Computed values

When LaYSc2Pt4 (space group P4/mmm) is calculated with r2SCAN meta-GGA, the a is 3.423 Å, the lattice constant c is 6.908 Å, the D_calc is 11.27 g/cm3, the mean nearest-neighbour (NN) spacing is 2.914 Å, the mean separation ⟨d⟩ between yttrium and its 14 closest neighbors is 3.248 Å and the mean separation ⟨d⟩ between lanthanum and its 14 closest neighbors is 3.248 Å. We ran r2SCAN meta-GGA on Hf2CoGe2 (space group #127) and found that its atomic volume is 16 Å^3/atom. We ran HSE06 hybrid DFT on the (100) facet of Pd8Cu2In (space group #12) (19.8 Å thick layer) and found that its density of electronic states g(E) within roughly 0.2 eV on either side of the Fermi level is 0.444 states/eV per atom. We ran r2SCAN meta-GGA on Ba2ZnO3 (space group C2/c) and found that its atomic volume is 17 Å^3/atom. In the lab, it shows a volume of 17.36 Å³/atom (diffraction). When a nanosheet of La2GeI2 (space group #164) (3 monolayers) is calculated with PBEsol+D3, the calculated energy band gap is 0.3 eV. When the neutral V_Mg defect (site 3 of 3) in Mg3ZrIr4 (space group #123) (32-atom cell, chemical potentials of the pure elements) is calculated with DFT (PBEsol), the formation enthalpy is 3.6 eV. When the (10-10) facet of Y3PtIn5 (space group #189) (19.2 Å thick layer) is calculated with HSE06 hybrid DFT, the density of electronic states g(E) within roughly 0.2 eV on either side of the Fermi level is 0.351 states/eV per atom. When the neutral V_As defect (site 1 of 4) in ordered InP0.5As0.5 (space group #156) (48-atom host supercell) is calculated with HSE06 hybrid DFT, the calculated gap between the highest occupied and lowest unoccupied levels is 0.000 eV and the maximum local spin moment is 0.074 μ_B. We ran HSE06 hybrid DFT on the Al_Ni defect in K2PdNiH6 (space group #164) (site fraction 1/6) and found that its substitution energy is 0.8 eV. When β-lead dioxide is calculated with HISS, the calculated maximum bandgap in the neighbourhood of the Fermi energy is 1.234 eV and the calculated gap between the highest occupied and lowest unoccupied levels is 1.234 eV. As measured, PbO2 (P42/mnm) has an optical gap of 1.7 eV (β). When AlFeNi2C (space group P4/mmm) is calculated with rev-vdW-DF2, the magnetic moment is 0.1 μ_B/atom. We ran r2SCAN meta-GGA on rutile vanadium dioxide (space group #136) and found that its atomic volume is 10 Å^3/atom. In the lab, VO2 (P42/mnm) shows a volume of 9.77 Å³/atom (diffraction). We ran r2SCAN+SOC on the (100) facet of SrCu2As2 (space group #129) (4.2 Å thick layer) and found that its work function is 3.9 eV. We ran rev-vdW-DF2 on TaPt2S5Te (space group #8) and found that its atomic volume is 21 Å^3/atom. When Pd5PtB4 (space group C2) is calculated with r2SCAN meta-GGA, the mean separation ⟨d⟩ between platinum and its 4 closest neighbors is 2.137 Å and the mean separation ⟨d⟩ between palladium and its 4 closest neighbors is 2.186 Å. We ran r2SCAN meta-GGA on Pt6Pd2Cu (space group #187) and found that its a is 2.718 Å and its lattice constant c is 21.13 Å.